Calculated properties

Na3CrH6 (space group R-3), Zn substituting for Cr, 1 in 7
functional: r2SCAN
lattice parameter a: 5.422 Å
c: 13.18 Å
⟨d⟩ from the doped site to its 6 NNs: 1.753 Å
relative change in volume per atom: 0.270 %

Sr3IrO6 (space group R-3), Cl substituting for O (site 1 of 2), 1 in 24
functional: revPBE0
remark: not the ground state
calculated widest band gap in the vicinity of the Fermi level: 2.087 eV
calculated highest occupied to lowest unoccupied eigenvalue gap: 2.087 eV
total spin magnetic moment of the cell: 11 Bohr magnetons
maximum atom-resolved spin moment: 1.494 Bohr magnetons

TaNbCN (space group P3m1, no. 156), (11-20) surface, d_slab = 6.0 Å
functional: rev-vdW-DF2
DOS within ~0.2 eV of EF: 0.634 states/eV per atom

L12 Ni3Ge (space group Pm-3m), Re substituting for Ni, 1 in 24
functional: GAM
energy of substitution: 1.84 eV

CaLa4Ag5 (space group P4/mmm), (110) surface, 5.2 Å film
functional: HISS
vacuum work function: 2.78 eV

AuAg2 (space group I41/amd), neutral Ag vacancy (next to 8 Ag and 4 Au), 24-atom cell
functional: r2SCAN
DOS within ~0.4 eV of EF: 0.288 states/eV per atom

ZnTe (space group Pmmn, no. 59), indium substitutional on zinc (site 1 of 2), 1 out of 12
functional: r2SCAN
remark: doubtful
total spin magnetic moment of the cell: 0.222 Bohr magnetons
maximum atom-resolved spin moment: 0.033 Bohr magnetons

Co5Al (space group P-62m, no. 189), (10-10) surface, d_slab = 3.7 Å
functional: HSE06
remark: doubtful: the cells may be in different spin or electronic states, so their differences needn't come from the stated change
vacuum work function: 3.98 eV

Hf2Ta2C3N (space group Pmmm, no. 47), neutral vacant tantalum site, vs. pure elements, 32 atoms/cell
functional: MACE-MPA-0 (machine-learned potential)
defect formation energy: 3.82 eV

GeSi6C6Sn (space group Cm), neutral Si vacancy (site 5 of 6), 28-atom cell, from the pure elements
functional: PET-OMat-S (machine-learned potential)
defect formation energy: 0.95 eV

BiIn3Se6 (space group P21/m), (010) surface, 8.3 Å film
functional: MACE-MPA-0+D3(BJ) (machine-learned potential)
E_surf: 0.46 J/m^2

In2Ga2S3Se (space group Cm, no. 8), 2D form, 1L
functional: LDA
remark: doubtful
ionization energy: 6.39 eV

SrMg5Y4 (space group P4/mmm, no. 123), neutral vacant magnesium site (site 1 of 3), vs. pure elements, 40 atoms/cell
functional: PBEsol
defect formation energy: 1.61 eV

Ta3NbC4 (space group Fmm2, no. 42)
functional: PBEsol
atomic volume: 11.3 Å³ per atom

SrHOI (space group P63mc, no. 186), (11-20) surface, d_slab = 8.4 Å
functional: HSE06
electron affinity: 1.75 eV

Y5PtAu4 (space group P4/mmm, no. 123), (110) surface, d_slab = 10.0 Å
functional: r2SCAN
E_surf: 1.07 J/m^2

RaCoO6At (space group P312), neutral O vacancy, 27-atom cell
functional: optB86b-vdW+U
remark: doubtful
calculated widest band gap in the vicinity of the Fermi level: 0.783 eV

CsGeSbBr6 (space group P312, no. 149), (11-20) surface, d_slab = 10.8 Å
functional: HSEsol
calculated VBM–CBM gap: 3.13 eV

CoPt2 (space group I4/mmm, no. 139), (110) surface, d_slab = 3.8 Å
functional: PBEsol+DMFT
calculated VBM–CBM gap: 0.00 eV

LaFe2AlO6 (space group Imm2, no. 44), (100) surface, d_slab = 11.1 Å
functional: HSE06
maximum atom-resolved spin moment: 4.099 Bohr magnetons

La3Rh2Pt7 (space group C2/m, no. 12), neutral native rhodium interstitial, vs. pure elements, 36 atoms/cell
functional: r2SCAN
defect formation energy: 1.70 eV

InBr3 (space group C2/m)
functional: PET-OMat-S+D3(BJ) (machine-learned potential)
atomic volume: 31.5 Å³ per atom
lab value: volume 30.33 Å³/atom (diffraction)

Rh2ZnGe (space group Fm-3m)
functional: LDA
DOS within ~0.4 eV of EF: 0.491 states/eV per atom

AcScTeO6 (space group P312, no. 149), (11-20) surface, d_slab = 8.0 Å
functional: MACE-MPA-0 (machine-learned potential)
E_surf: 1.13 J/m^2